Simulation summary

Q: What does PBEsol give for monoclinic ordered Ge0.25Si0.75 (P2/m) (biaxial ε∥ = +1.6%, (001) plane)?
A: The volume is 21 Å³ per atom.

Task: estimate the rSCAN result for tetragonal TiSnBa2O6 (P4mm) (Pm starting geometry).
Answer: volume 14 Å³ per atom

Q: What does PBE give for orthorhombic Fe4O3F5 (Amm2) (uniaxial [010] strain of -0.75%)?
A: The volume is 11 Å³ per atom.

Task: estimate the r²SCAN+rVV10 result for orthorhombic Ti2ZrPb3O9 (Cmmm).
Answer: volume 13 Å³ per atom

In experiments on Ag3Sn (Pmmn), the volume is 18.49 Å³/atom (diffraction).
Q: What does LDA give for Ag3Sn (Pm-3m)?
A: The volume is 18 Å³ per atom.

Q: What does EAM (force field) give for monoclinic AgW3Ta (Cm) (uniaxial [001] strain of +1%)?
A: The volume is 17 Å³ per atom.

Task: estimate the PBE+D3(BJ) result for monoclinic PtHfS2Se2 (P2/m).
Answer: volume 21 Å³ per atom

Q: What does LDA give for orthorhombic ordered PbS0.25Se0.75 (Imma)?
A: The volume is 26 Å³ per atom.

Q: What does LDA give for HfZrSiN3 (P3m1)?
A: The volume is 10 Å³ per atom.

When unstrained GaFe3 (Pm-3m) is measured, the volume is 12.45 Å³/atom (diffraction).
Task: estimate the PBEsol result for L12 GaFe3 (biaxial ε∥ = -1.5%, (001) plane).
Answer: volume 12 Å³ per atom

In experiments on CuAl2 (I4/mcm), the volume is 14.96 Å³/atom (diffraction).
Task: estimate the PBE result for tetragonal CuAl2 (P4/mmm).
Answer: volume 16 Å³ per atom

Task: estimate the PET-OMat-S (machine-learned potential) result for cubic NiCoMn2 (Fm-3m) (at p = 6 GPa).
Answer: volume 12 Å³ per atom

Q: What does MACE-MPA-0 (machine-learned potential) give for trigonal ZrSi3C2Ge2 (P3m1) (at p = 4 GPa)?
A: The volume is 15 Å³ per atom.

Experimentally, Si3N4 (P63/m) has a volume of 10.39 Å³/atom (150 K, diffraction).
Q: What does r2SCAN give for beta-Si3N4?
A: The volume is 10 Å³ per atom.

Task: estimate the r2SCAN result for SnSi5Ge5C (Pm) (+2% uniaxial strain along [100]).
Answer: volume 21 Å³ per atom

Q: What does PET-OMat-S (machine-learned potential) give for HfTiNbN3 (I4mm) (+3% biaxial strain in the (110) plane)?
A: The volume is 11 Å³ per atom.

Q: What does PET-MAD-S 1.6 (machine-learned potential) give for trigonal Hf3LaPbLiO9 (P3m1)?
A: The volume is 14 Å³ per atom.

Task: estimate the SevenNet-l3i5 (machine-learned potential) result for MnAu2 (I4/mmm).
Answer: volume 17 Å³ per atom

Task: estimate the AM05 result for LiCaCu4 (Cmmm) (+1% biaxial strain in the (100) plane).
Answer: volume 15 Å³ per atom

Task: estimate the SevenNet-l3i5 (machine-learned potential) result for rhombohedral AgNi3Li3O8 (R-3m) (biaxial ε∥ = +3%, (0001) plane).
Answer: volume 10 Å³ per atom

Experiment gives AlLaO3 (Pm-3m) a volume of 11.11 Å³/atom (diffraction).
Q: What does PBEsol give for tetragonal AlLaO3 (I4/mcm)?
A: The volume is 11 Å³ per atom.

Q: What does MACE-MPA-0 (machine-learned potential) give for trigonal ordered W0.5Mo0.5N (P3m1) (uniaxial [0001] strain of +1.5%)?
A: The volume is 12 Å³ per atom.

Task: estimate the r2SCAN result for monoclinic Ti3N2O3 (Cm) (biaxial ε∥ = +1%, (010) plane).
Answer: volume 12 Å³ per atom

In the lab, unstrained NbKO3 (P4mm) shows a volume of 12.98 Å³/atom (diffraction).
Task: estimate the CHGNet 0.3.0 (machine-learned potential) result for rhombohedral perovskite NbKO3 (uniaxial [11-20] strain of -2%).
Answer: volume 14 Å³ per atom